{"formula": "Ga2Y3Zn", "sg": "P-3m1", "xc": "PET-MAD-S 1.6 (machine-learned potential)", "remark": "without LO-TO splitting", "highest zone-center phonon frequency [cm⁻¹]": 164}
{"formula": "Ge2SeSnTe2(010) surface", "sg": "Cm", "case": "6.3 Å slab", "xc": "DFT (LDA)", "calculated smallest direct gap [eV]": 0.599}
{"formula": "Ga2InP3", "sg": "C2", "case": "neutral Ga vacancy (VGa) (site 1 of 2), 36-atom simulation cell", "xc": "DFT (r2SCAN)", "mean outward shift of the defect site's first shell of neighbours [Å]": -0.132, "largest shift of a host atom [Å]": 0.191}
{"formula": "CoFe3Nb2", "sg": "R-3m", "case": "Ni dopant on a Fe site (NiFe), sublattice concentration 1/12", "xc": "PET-OMat-S (machine-learned potential)", "substitution energy [eV]": -0.04}
{"formula": "Fe2Co3Ge", "sg": "P-3m1", "case": "(10-10) surface, 3.4 Å film", "xc": "hybrid DFT (HSE06)", "remark": "doubtful: it includes the strain energy of another functional's geometry", "surface energy [J/m²]": 2.28}
{"formula": "AlC3Y3", "sg": "Pmma", "case": "B dopant on a C site (BC) (next to 1 Al), sublattice concentration 1/12", "xc": "r²SCAN+rVV10", "density of states within about 0.4 eV of the Fermi level [states/eV per atom]": 0.303}
{"formula": "CrMo5N8Ti2", "sg": "P3m1", "case": "B dopant on a N site (BN) (site 4 of 8), doped with 12.5% boron", "xc": "hybrid DFT (HSE06)", "net spin moment of the cell [μB]": 0.506, "largest spin moment on one atom [μB]": 0.389}
{"formula": "BCuSe2", "sg": "Pna2_1", "xc": "SevenNet-l3i5 (machine-learned potential)", "lowest optical phonon at the zone centre (negative if imaginary) [cm⁻¹]": 48.29}
{"formula": "Pd8CuSi2", "sg": "Immm", "case": "(001) surface, 11.4 Å film", "xc": "DFT (r2SCAN)", "work function [eV]": 5.04}
{"formula": "Ag3Bi2CsRb2", "sg": "R-3m", "case": "neutral Rb vacancy (VRb), relative to the pure elements, supercell of 32 atoms", "xc": "r²SCAN+SOC", "remark": "doubtful: it includes the strain energy of another functional's geometry", "formation energy [eV]": 1.79}
{"formula": "ClCs5F4(100) surface", "sg": "C2/m", "case": "12.5 Å slab", "xc": "DFT-PBEsol", "electron affinity [eV]": 0.67}
{"formula": "Co2Ga2Sr(100) surface", "sg": "I4/mmm", "case": "8.3 Å slab", "xc": "DFT-PBEsol", "net magnetic moment [μB per atom]": 0.30}
{"formula": "AsHf2P(11-20) surface", "sg": "P6_3/mmc", "case": "9.2 Å slab", "xc": "DFT-PBEsol", "work function [eV]": 4.01}
{"formula": "AsIn3P2", "sg": "P6_3mc", "case": "neutral As antisite on the In site (AsIn) (next to 3 As and 1 P), relative to the pure elements, supercell of 36 atoms", "xc": "DFT-PBEsol", "formation energy [eV]": 1.58}
{"formula": "CaZn2GaSi", "sg": "I-4m2", "xc": "DFT-PBEsol", "lowest optical phonon at the zone centre (negative if imaginary) [cm⁻¹]": 81.71}
{"formula": "YMn2Ge2", "sg": "I4/mmm", "xc": "SCAN", "density of states within about 0.4 eV of the Fermi level [states/eV per atom]": 0.535, "spin polarisation near the Fermi level [%]": -43.88, "largest spin moment on one atom [μB]": 3.732, "measured": "ordered moment 2.23 μB (for Mn, 2 K, neutron powder diffraction)"}
{"formula": "CMo3N5Nb3", "sg": "P3m1", "case": "B dopant on a C site (BC), sublattice concentration 1/4", "xc": "DFT (r2SCAN)", "lattice constant a [Å]": 2.952, "lattice constant c [Å]": 16.56, "mean distance from the doped site to its 6 nearest neighbours [Å]": 2.194, "change in volume per atom [%]": 0.279}
{"formula": "Fe3Ir(0001) surface", "sg": "R-3m", "case": "3.4 Å slab", "xc": "DFT (LDA)", "density of states within about 0.2 eV of the Fermi level [states/eV per atom]": 1.372, "spin polarisation near the Fermi level [%]": -19.52, "largest spin moment on one atom [μB]": 2.843}
{"formula": "PtRh8(100) surface", "sg": "I4/mmm", "case": "8.1 Å slab", "xc": "DFT-PBEsol", "work function [eV]": 4.60}
{"formula": "Cs2F4O2W(010) surface", "sg": "C2/m", "case": "6.1 Å slab", "xc": "DFT-PBEsol", "ionization potential [eV]": 5.42}
{"formula": "CsF6FeGa(11-20) surface", "sg": "P312", "case": "10.8 Å slab", "xc": "r²SCAN+rVV10", "largest spin moment on one atom [μB]": 3.582}
{"formula": "BaSrMg2Bi4", "sg": "I4mm", "case": "(100) surface, 4.6 Å film", "xc": "DFT-PBEsol", "mean distance to the nearest neighbour [Å]": 3.038, "distance between the film's outermost nuclei [Å]": 7.373, "shortest distance between two atoms [Å]": 2.822}
{"formula": "Hf3SnTe4", "sg": "I4mm", "xc": "rVV10", "remark": "doubtful: the cell and its end members may not have kept one structure", "energy of mixing from HfTe and SnTe in the P4/nmm structure [meV/atom]": 140.6}
{"formula": "Pb8S4Se3Te", "sg": "P-1", "case": "neutral Te-on-Pb antisite (site 1 of 4), 32-atom cell", "xc": "evGW@r²SCAN", "calculated widest gap near the Fermi level [eV]": 0.398, "calculated gap between filled and empty levels [eV]": 0.398}